Simulation summary

* ordered Mg0.5Hg0.5Se0.5Te0.5 (11-20) surface [P3m1], 8.9 Å thin film: HSEsol calculated energy gap 2.0 eV
* Li2ZrN2 [P-3m1], (10-11) surface, 5.0 Å film: HSE06@PBE calculated energy gap 2.3 eV
* Mo2WS2Se4 [Cm]: PBE+D3(BJ) calculated energy gap 0.8 eV
* MgZn3O4 [R3m], (11-20) surface, 4.8 Å film: HSEsol calculated energy gap 3.4 eV; vs observed: MgZn3O4 (alloy, P63mc): band gap = 3.83 eV (film, optical absorption)
* ordered LiTa0.5Nb0.5S3 [R3]: LDA calculated energy gap 0.8 eV
* Y4LaN5 (11-20) surface [R-3m], 7.0 Å thin film: HSE06+D3(BJ)-ATM calculated energy gap 1.6 eV
* ordered CsK0.5Rb0.5S3 [Cm]: HSE06@PBE calculated energy gap 2.5 eV
* WVTiN3 [Amm2]: LDA calculated energy gap 0.0 eV
* HfGeO4 [Cmmm]: PBEsol calculated energy gap 1.4 eV
* rock-salt CaS [Fm-3m]: HSE06@PBE calculated energy gap 3.5 eV; vs observed: band gap = 4.43 eV (NaCl type, single crystal, 2 K, indirect, X conduction band to Gamma valence band)
* SrCa3O4 [C2/m], (010) surface, 3.4 Å film: HSE06@PBE calculated energy gap 3.6 eV
* Al2InN3 [Cmc21]: r²SCAN calculated energy gap 2.7 eV
* cubic CsPbBr3 [Pm-3m]: HSE06@PBE calculated energy gap 2.1 eV
* β-tin Si (110) surface [I4_1/amd], 11.8 Å thin film: SCC-DFTB (tight binding) calculated energy gap 0.0 eV; vs observed: bulk Si (Fd-3m): band gap = 1.11 eV (300 K)
* CeLaB4C4 [P4/m]: PBE calculated energy gap 0.0 eV
* SnSSe (110) surface [Imma], 5.3 Å thin film: HSE06@PBE calculated energy gap 1.9 eV; vs observed: SnSSe (alloy, P-3m1): band gap = 1.59 eV (nanostructure, diffuse reflectance)
* Pb3ZrSn2O9 [Cm]: B3LYP calculated energy gap 4.7 eV
* AlScYN3 [C2/c]: r²SCAN calculated energy gap 1.0 eV
* HfWSe4 [Cm], atomically thin sheet, 1 monolayer: LDA calculated energy gap 0.0 eV
* ZrPbS3 (010) surface [Pnma], 3.7 Å thin film: LDA calculated energy gap 2.0 eV
* ordered NaBr0.5Cl0.5 (110) surface [P4/mmm], 11.5 Å thin film: PBE0@PBE calculated energy gap 6.6 eV
* MgO2 [R-3m], (11-20) surface, 6.3 Å film: HSE06@PBE calculated energy gap 4.4 eV; vs observed: MgO2 (Pa-3): optical gap = 4.41 eV (nanostructure, UV-Vis absorption)
* BAl2P2As (100) surface [Imm2], 9.2 Å thin film: PBE0@PBE calculated energy gap 2.3 eV
* La2Si3N4O3 [P-421m], (100) surface, 11.7 Å film: HSE03 calculated energy gap 2.7 eV